GGA-PBEsol run on trigonal V-Mo compound VMo2 (P-3m1, #164) finished: elastic Debye temperature = 456.5 K
HSE run on monoclinic ordered In0.25Ga0.25Al0.5P0.5Sb0.5 (P2, #3) finished: mean distance from P to its 4 nearest neighbours = 2.474 Å
GGA-PBEsol run on trigonal MgSe (magnesium selenide) (P3m1, #156) (remark: without LO-TO splitting) finished: top optical phonon = 324 cm⁻¹
r²SCAN+D3(BJ)-ATM run on B3 beryllium telluride, [110], [001] shear strain component = +6.75% finished: computed smallest direct gap = 3.253 eV [experimental value: unstrained BeTe (F-43m): smallest direct gap 4.1 eV (298 K)]
PET-MAD-S 1.6 (machine-learned potential) run on rhombohedral ordered ZnS0.2Te0.8 (R3m, #160) finished: lowest optical phonon at the zone centre (negative if imaginary) = 32.59 cm⁻¹, mean lattice thermal conductivity at 300 K = 7.706 W/(m K), lattice thermal conductivity across the c axis at 300 K = 8.014 W/(m K), mean lattice thermal conductivity at 300 K with a single isotope of each element = 7.882 W/(m K)
r²SCAN run on KBiO2 (C2/c) finished: volume = 19.1 Å³ per atom [experimental value: volume 18.92 Å³/atom (diffraction)]
r²SCAN run on hexagonal niobium nitride Nb3N (P-6m2, #187) finished: energy of formation = -0.46 eV per atom
DFT-LDA run on rhombohedral O6SbScZn2 (R3, #146) finished: computed band gap = 2.48 eV
r²SCAN run on orthorhombic ordered Cd0.25Zn0.75S (Amm2, #38), (001)-plane biaxial strain: +1.6% finished: lowest optical phonon at the zone centre (negative if imaginary) = 54.26 cm⁻¹, mean electronic relative permittivity = 5.480, long-wavelength refractive index (mean over directions) = 2.341
vdW-DF-cx run on tetragonal Ta-Nb-In compound Ta2NbIn (P4/mmm, #123) finished: density of states within about 0.2 eV of the Fermi level = 0.578 states/eV per atom
r²SCAN run on rhombohedral ordered In0.625Al0.375P (R3m, #160) finished: computed smallest direct gap = 1.582 eV
DFT-LDA run on tetragonal ruthenium nickel palladium phosphide Ru2NiPdP2 (P-4m2, #115) finished: volume = 13.2 Å³ per atom
GGA-PBEsol run on Sr2Au2NiO2Se2 (I4/mmm) finished: density of states within about 0.2 eV of the Fermi level = 0.587 states/eV per atom, spin polarisation near the Fermi level = -43.14 %
WC run on ilmenite-type zinc tin trioxide, uniaxial strain ε = +2.4% along [0001] (remark: without LO-TO splitting) finished: top optical phonon = 595 cm⁻¹
HSE run on tetragonal zirconium vanadium copper germanide ZrVCu2Ge4 (P4mm, #99) (remark: doubtful: it includes the strain energy of another functional's geometry) finished: energy of formation = -0.32 eV per atom
HSE run on trigonal Mo3SSe2Te3 (P3m1, #156) finished: computed band gap = 0.00 eV
GGA-PBEsol run on hexagonal Sc-Ag compound ScAg5 (P-62m, #189) finished: volume = 17.3 Å³ per atom
PBEsol+DMFT run on triclinic barium lanthanum ruthenium oxide Ba2LaRuO6 (P-1, #2), at a pressure of 8 GPa (remark: not the ground state) finished: largest lasting moment of a d shell in the paramagnet = 2.353 μB, largest instantaneous moment of a d shell = 2.669 μB
GGA-PBEsol run on W2N (P63/mmc) finished: energy of formation = -0.33 eV per atom [experimental value: W2N (Fm-3m): formation enthalpy -71.9 kJ/mol]
PET-MAD-S 1.6 (machine-learned potential) run on hexagonal molybdenum zinc gallium carbide Mo4ZnGaC2 (P-6m2, #187) finished: bulk modulus = 167 GPa
PET-OMat-S (machine-learned potential) run on tetragonal Ba-Ca-Mg compound BaCaMg (I4mm, #107) finished: shear modulus (Hill average) = 8.79 GPa, Young's modulus (Hill average) = 21.96 GPa, elastic constant C11 = 21.74 GPa, elastic constant C12 = 9.45 GPa, elastic constant C13 = 12.08 GPa, elastic constant C33 = 20.96 GPa
SevenNet-l3i5 (machine-learned potential) run on orthorhombic calcium thorium sulfide Ca2ThS4 (Cmmm, #65) finished: volume = 27.8 Å³ per atom
HSE run on orthorhombic InS (indium(II) sulfide) (Pnnm, #58), (001)-plane biaxial strain: -0.8% (remark: doubtful: the result may owe much to the strain of another method's geometry) finished: computed band gap = 2.25 eV [experimental value: unstrained InS (orthorhombic, Pnnm): band gap 2.07 eV (4.2 K)]
SevenNet-l3i5 (machine-learned potential) run on tetragonal FK3O4 (I4/mmm, #139) finished: volume = 18.7 Å³ per atom